Computed values

| Formula | Space group | Case | Method | Remark | Calculated band gap [eV] | experiment |
|---|---|---|---|---|---|---|
| monoclinic BiCsGeS4 | P21/c | structure from r2SCAN with the rVV10 vdW correction | evGW0 | - | 3.20 | BiCsGeS4 (monoclinic): band gap = 2.28 eV |
| tetragonal InNd4S9Sb | P43212 | at the r²SCAN equilibrium geometry | HSE06 | 4f levels left out | 3.07 | InNd4S9Sb (tetragonal): band gap = 2.12 eV |
| calcite-type vanadium(III) borate | - | DFT+U geometry obtained with the r2SCAN functional | LC-ωPBE | - | 8.85 | - |
| monoclinic AuI3Rb | C2/m | structure from r2SCAN with the rVV10 vdW correction | PBE0 | - | 1.37 | band gap = 1.11 eV (distorted double perovskite, monoclinic, powder absorption spectroscopy) |
| spinel cadmium thiochromite | Fd-3m | at the r²SCAN equilibrium geometry | r2SCAN0 | - | 3.01 | optical gap = 1.57 eV (spinel, optical measurements) |
| half-Heusler yttrium platinum antimonide | - | at the r²SCAN equilibrium geometry | r2SCAN0 | - | 1.51 | band gap = 0.16 eV (high-temperature resistivity) |
| rhombohedral AgAsSe2 | R-3m | - | r2SCAN+D4 | - | 0.08 | AgAsSe2 (rocksalt (B1), Fm-3m): band gap = 0.9 eV |
| triclinic B4Be4Na2O11 | P1 | - | BEEF-vdW | - | 5.10 | - |